[DFT-LDA] rhombohedral Pb5Se4Te (R-3m), (11-20) face, film 6.5 angstroms in thickness: calculated band gap = 0.00 eV
[DFT (PBE)] hexagonal TiMoN2 (P-6m2), (11-20) face, film 8.7 angstroms in thickness: calculated band gap = 0.00 eV
[r2SCAN meta-GGA] Li2TaSbO6 (R-3), (11-20) surface, 10.4 Å film: calculated band gap = 3.00 eV
[DFT (PBEsol)] rhombohedral SrCu2Ga (R-3m): calculated band gap = 0.00 eV
[DFT (PBEsol)] cubic Pt2Cd3Ga (Pn-3m): calculated band gap = 0.00 eV
[GW (G₀W₀@PBEsol)] cubic AlSb (F-43m): calculated band gap = 1.60 eV [measured: band gap 1.63 eV (300 K)]
[DFT (PBEsol)] orthorhombic CoPd (Pmmm): calculated band gap = 0.00 eV [measured: Pd0.5Co0.5 (alloy): band gap 0 eV (metallic, no gap)]
[DFT (PBEsol)] monoclinic InGa2AlP4 (Cm), (010) face, film 9.8 angstroms in thickness: calculated band gap = 1.50 eV
[HSE06 hybrid DFT] diamond-cubic Ge (Fd-3m): calculated band gap = 0.16 eV
[DFT (PBE)] monoclinic NbS2Cl2 (C2/m): calculated band gap = 1.32 eV [measured: band gap 1.89 eV (single crystal, 298 K, indirect, optical absorption)]
[PBE+D3(BJ)] WMoS4 (Cm), sheet, 2 layers: calculated band gap = 1.19 eV [measured: WMoS4 (alloy, P63/mmc): band gap 2.2 eV (1 layer, 300 K, scanning tunnelling spectroscopy)]
[HSE06@PBE] B1 MgO: calculated band gap = 6.52 eV [measured: band gap 7.8 eV (magnesia)]
[r2SCAN meta-GGA] monoclinic Ag2CuAl (Cm): calculated band gap = 0.00 eV
[HSE06@PBE] orthorhombic ZrGeO4 (Cmmm), (010) face, film 10.0 angstroms in thickness: calculated band gap = 2.55 eV
[HSE06 hybrid DFT] trigonal BiI3 (P-31m), freestanding sheet, 2-layer: calculated band gap = 3.07 eV [measured: BiI3 (6-layer polytype, R-3): band gap 2.8 eV (film, 1 layer, scanning tunnelling spectroscopy)]
[HSE06@PBE] tetragonal AlTaO4 (I41md), (110) face, film 6.9 angstroms in thickness: calculated band gap = 5.35 eV
[HSE06@PBE] tetragonal MgHfN2 (I-42d), (110) face, film 5.1 angstroms in thickness: calculated band gap = 2.24 eV
[DFT-LDA] tetragonal CuZr2 (I4/mmm), (110) face, film 4.5 angstroms in thickness: calculated band gap = 0.00 eV [measured: bulk CuZr2 (I4/mmm): band gap 0 eV (a metal, no gap)]
[LDA (VWN)] trigonal ZrSeTe (P3m1), freestanding sheet, 4-layer: calculated band gap = 0.00 eV
[PBE+D3(BJ)] rhombohedral Cd5S3Se2 (R3m), (11-20) face, film 4.3 angstroms in thickness: calculated band gap = 2.27 eV
[HSEsol] InAl2P3 (P3m1), (11-20) surface, 4.0 Å film: calculated band gap = 2.85 eV
[HSE03] SnBiSbTe4 (R3m): calculated band gap = 0.39 eV
[PBE0@PBE] C (Ia-3), (001) surface, 8.9 Å film, hydrogen-capped: calculated band gap = 3.93 eV [measured: bulk C (diamond, Fd-3m): band gap 5.5 eV (300 K)]
[PBEsol+D3(BJ)] rhombohedral Cd2Zn3S5 (R3m), (11-20) face, film 3.9 angstroms in thickness: calculated band gap = 2.88 eV